Simulation summary

Compound	Space group	Case	expt.	Method	Remark	Result
ordered Si₀.₅Ge₂.₅N₄	Pm	+1.5% (010) biaxial strain	-	r2SCAN	-	energy relative to the unstrained cell 7.571 meV/atom; mean in-plane stress, positive in tension 6.829 GPa
TiMoCo₂	Fm3̄m	-	-	PBE	-	density 8.052 g/cm³; mean distance to the nearest neighbour 2.598 Å; lattice constant a 5.999 Å; mean distance from the Co site to its 8 nearest neighbours 2.598 Å
WSeTe	Pnnm	-	-	rev-vdW-DF2	-	lattice constant a 5.890 Å; lattice constant b 13.77 Å; lattice constant c 3.417 Å; density 9.354 g/cm³; mean distance to the nearest neighbour 2.608 Å
ordered In₀.₅Ga₀.₅N	P3m1	-	-	PBEsol+SOC	-	hole mass (harmonic mean over directions) 0.140 m_e
CrTi₆C₄Al	P6̄m2	-	-	PBE	-	density of states within about 0.4 eV of the Fermi level 0.442 states/eV per atom; spin polarisation near the Fermi level 6.10 %; largest spin moment on one atom 2.537 μB
ordered Mg₀.₅Zn₀.₅O	R3m	+1% (0001) biaxial strain	Mg0.5Zn0.5O (alloy, P63mc): band gap 4.5 eV (film)	GW (G0W0@PBEsol)	-	computed smallest direct gap 3.197 eV
KMgSb	P4/nmm	-	volume 31.65 Å³/atom (diffraction)	PBE	-	volume 32.9 Å³ per atom
Li2SrSiO4	P3121	+3.38% shear strain between [11-20] and [1-100]	-	PBEsol	doubtful	hole mass (harmonic mean over directions) 3.167 m_e